With r²SCAN, we obtain for CdTa₃B₈ [No. 191] an average distance from each atom to its closest neighbor of 2.037 Å and a unit-cell edge length a of 3.069 Å. Calculations on YCuHfS₄ [No. 74] (on the lattice of ScCuHfS4) with PBE0+SOC yield a calculated band-gap energy of 1.4 eV. Calculations on Ga2NP [P-4m2] with HSE06 yield a formation energy from the elements of -0.3 eV atom⁻¹. With WC, we obtain for Pb₃CdSn₂Se₆ [No. 38] an electronic DOS in a window of about ±0.4 eV centered on the Fermi energy of 0.071 states/eV per atom. With r²SCAN, we obtain for Cd₃ZnTe₃S [No. 25] an average volume per atom of 31 Å³/atom. Calculations on Sc3AgIr2 [P-3m1] with WC yield an electronic DOS in a window of about ±0.4 eV centered on the Fermi energy of 0.502 states/eV per atom. Calculations on In₄Bi₃Se [No. 121] with SevenNet-0 (machine-learned potential) yield a formation energy from the elements of -0.1 eV atom⁻¹. Calculations on rutile VO₂ (-0.75% biaxial strain in the (110) plane) with SevenNet-0 (machine-learned potential) yield an average volume per atom of 10 Å³/atom. Experimentally, unstrained VO2 (P42/mnm) has a volume of 9.77 Å³/atom (diffraction). Calculations on CIN [R3m] (at 1 GPa) with r2SCAN+D3(BJ) yield a calculated band-gap energy of 4.5 eV. Calculations on WVTe₄ [No. 160] with HSE06 yield a calculated band-gap energy of 0.4 eV. With OFR2, we obtain for argutite (GeO₂) (-0.75% biaxial strain in the (110) plane) an E_strained − E_unstrained of 2.399 meV per atom and a mean in-plane stress (negative in compression) of -5.011 GPa. With r²SCAN, we obtain for BaSr₂CaO₄ [No. 65] (-2.4% biaxial strain in the (001) plane) a static relative permittivity of 20. With HISS+SOC, we obtain for Cs₃AuI₂ [No. 139] (on the lattice of Rb3AuI2) (remark: without LO-TO splitting) a highest-frequency Γ mode without LO–TO splitting of 91 cm-1. With HSE06, we obtain for CdCu [No. 187] (remark: doubtful: it includes the strain energy of another functional's geometry) a formation energy from the elements of 0.1 eV atom⁻¹. With PBEsol, we obtain for AlB2-type HfB₂ (-3% uniaxial strain along [11-20]) a calculated band-gap energy of 0.0 eV. Experimentally, unstrained HfB2 (P6/mmm) has a band gap of 0 eV (a metal, no gap). With HSE06, we obtain for tialite (Al₂TiO₅) (+1% uniaxial strain along [001]) a calculated band-gap energy of 4.8 eV. With PBEsol, we obtain for BeLi2SnS4 [I-4] a formation energy from the elements of -1.0 eV atom⁻¹. Calculations on Cs₂Rb₆TeSe₃ [No. 42] with HSE06 yield a formation energy from the elements of -1.1 eV atom⁻¹. With HISS, we obtain for FeCuB₂ [No. 44] (remark: doubtful: a missing or small moment may come from starting with too little spin, or none) an electronic DOS in a window of about ±0.2 eV centered on the Fermi energy of 0.243 states/eV per atom and an average Fermi velocity of 5.960 10⁵ m/s. Calculations on Sb₂O₃ [No. 14] (-3.6% biaxial strain in the (010) plane, other dimensions held) with LDA yield a calculated direct band gap of 1.937 eV. Experimentally, unstrained Sb2O3 (Pccn) has a band gap of 3.32 eV (powder, UV-Vis diffuse reflectance). Calculations on ZrSnPtS₆ [No. 156] (+2.25% shear strain between [1-100] and [0001]) with DD-r2SCANH yield a calculated direct band gap of 2.041 eV. With HSE06, we obtain for InGa₂AlAs₄ [No. 25] (+0.8% biaxial strain in the (100) plane) an average volume per atom of 25 Å³/atom. Calculations on Cs₂AuCl [No. 225] with PBEsol (remark: without LO-TO splitting) yield a highest-frequency Γ mode without LO–TO splitting of 88 cm-1. Calculations on wolframite-type GaTaO₄ (+1.2% biaxial strain in the (001) plane) with evGW@r2SCAN yield a calculated direct band gap of 6.208 eV.